First-principles data

AuCaSi in P6$_3$/mmc was studied in r2SCAN+rVV10, from the Fermi surface, where its average unscreened plasma frequency equals 5.18 eV.
S$_3$Ta in P2$_1$/m was studied in r2SCAN meta-GGA, where its minimum principal-axis plasma energy ħω_p,min equals 1.29 eV, its planar-surface α$_s$ equals 55 %, its plasmonic figure of merit −ε′/ε″ at 633 nm equals 0.00, its power reflection coefficient at 633 nm equals 44 % and its visible light transmission (VLT) at 10 nm film thickness equals 58 %.
Ag$_2$AlBS$_4$ in Pc was studied in HSE06 hybrid DFT, where its calculated energy band gap equals 3.5 eV.
H2SeO4 in P-4 was studied in r2SCAN+rVV10, where its atomic volume equals 12 A^3/atom. When H2SeO4 (P212121) is measured, the volume is 11.54 Å³/atom (diffraction).